DFT results

## TiMoS₂Se₂ [P6̄m2, no. 187], chlorine on the sulfur site (ClS), sublattice concentration 1/8
PBE+D3(BJ) results
mean density of states in a window of roughly ±0.4 eV centred on E_F: 0.437 states/eV per atom

## KMnP [P4/nmm, no. 129], (001) biaxial strain, ε_∥ = -1.5%
r2SCAN meta-GGA results
remark: not the ground state
mean density of states in a window of roughly ±0.4 eV centred on E_F: 0.587 states/eV per atom
spin polarization P close to the Fermi level: -20.96 %
highest spin magnetic moment among all atomic sites: 2.261 μ_B
measured: unstrained KMnP (P4/nmm): ordered moment 3.96 μB (powder, for Mn, 12 K, neutron diffraction)